r2SCAN meta-GGA run on Nb2SrBa3O9 (P-3m1, trigonal), +3% uniaxial strain along [11-20] finished: calculated smallest valence-to-conduction band gap at the same k-point = 3.397 eV
HSE06 hybrid DFT run on Al4NPAs2 (I-4, tetragonal) finished: calculated smallest valence-to-conduction band gap at the same k-point = 1.660 eV
HSEsol run on rutile hafnia (P42/mnm, tetragonal), -2% biaxial strain in the (001) plane finished: calculated smallest valence-to-conduction band gap at the same k-point = 5.617 eV; vs observed: unstrained HfO2 (phase not stated): smallest direct gap = 5.9 eV
vdW-DF3-opt1 run on MgHgSe2 (Pmc21, orthorhombic) finished: calculated smallest valence-to-conduction band gap at the same k-point = 0.604 eV
r2SCAN meta-GGA run on PtBaH2 (R-3m, rhombohedral) finished: calculated smallest valence-to-conduction band gap at the same k-point = 1.912 eV
r2SCAN meta-GGA run on copper(I) oxide (P43212, tetragonal) (remark: doubtful: the gap is so narrow that the bands may be crossed or inverted) finished: calculated smallest valence-to-conduction band gap at the same k-point = 0.333 eV; vs observed: Cu2O (cuprite, Pn-3m): band gap = 2.1 eV
HLE17 run on SnMgO2 (I4mm, tetragonal), +1% biaxial strain in the (100) plane, other dimensions held finished: calculated smallest valence-to-conduction band gap at the same k-point = 2.905 eV
r²SCAN0 run on Ga6P3AsSb2 (P3m1) finished: calculated smallest valence-to-conduction band gap at the same k-point = 1.199 eV
DFT (PBEsol) run on PdCs2Te2 (Immm, orthorhombic) finished: calculated smallest valence-to-conduction band gap at the same k-point = 1.304 eV
DFT (PBEsol) run on WSnCu6Se4S4 (Imm2, orthorhombic), +1.6% biaxial strain in the (010) plane (remark: doubtful: the gap is so narrow that the bands may be crossed or inverted) finished: calculated smallest valence-to-conduction band gap at the same k-point = 0.096 eV
PBEsol0 run on ScBN2 (R3m, rhombohedral) finished: calculated smallest valence-to-conduction band gap at the same k-point = 3.942 eV
HSEsol run on zinc blende SiGe, +0.5% uniaxial strain along [110] finished: calculated smallest valence-to-conduction band gap at the same k-point = 2.464 eV
MGGAC run on ZnGeN2 (R-3m) finished: calculated smallest valence-to-conduction band gap at the same k-point = 2.006 eV; vs observed: ZnGeN2 (Pna21): band gap = 3.2 eV (powder, diffuse reflectance at room temperature)
HSE06 hybrid DFT run on Ga2AlN3 (C2221) finished: calculated smallest valence-to-conduction band gap at the same k-point = 3.842 eV; vs observed: Ga2AlN3 (alloy, P63mc): band gap = 4.09 eV (film, photoluminescence peak)
HSE06 hybrid DFT run on Ga3Tl2P3S3 (Pm, monoclinic) finished: calculated smallest valence-to-conduction band gap at the same k-point = 1.503 eV
DD-RSH-CAM run on AlGa4ScAs6 (P3m1, trigonal) finished: calculated smallest valence-to-conduction band gap at the same k-point = 1.658 eV
mBJ run on Ca2Se3 (I41md, tetragonal) finished: calculated smallest valence-to-conduction band gap at the same k-point = 0.630 eV
GW (G₀W₀@r²SCAN) run on Ga2TeSe (P-6m2, hexagonal), -2.4% uniaxial strain along [11-20] finished: calculated smallest valence-to-conduction band gap at the same k-point = 1.572 eV; vs observed: GaTe0.5Se0.5 (alloy, monoclinic, C2/m): band gap = 1.8 eV (nanostructure, photoluminescence)
GW (G₀W₀@HSE06) run on Ca6Se3O2 (C2/m, monoclinic), -1% biaxial strain in the (001) plane finished: calculated smallest valence-to-conduction band gap at the same k-point = 1.748 eV
r²SCANh run on Ba4N2HI (R-3m, rhombohedral), +2.25% uniaxial strain along [0001] finished: calculated smallest valence-to-conduction band gap at the same k-point = 2.082 eV
HSE06 hybrid DFT run on Zr2La2O5Te2 (I4/mmm, tetragonal) finished: calculated smallest valence-to-conduction band gap at the same k-point = 1.822 eV
RS-DDH run on YSc2AlN4 (Pm) finished: calculated smallest valence-to-conduction band gap at the same k-point = 3.305 eV
PBE0 run on Ga2CS (P-4m2, tetragonal), on the lattice of Al2CS finished: calculated smallest valence-to-conduction band gap at the same k-point = 3.668 eV
HSE06 hybrid DFT run on CdAl4As4S (R3m), -0.5% biaxial strain in the (10-10) plane finished: calculated smallest valence-to-conduction band gap at the same k-point = 2.445 eV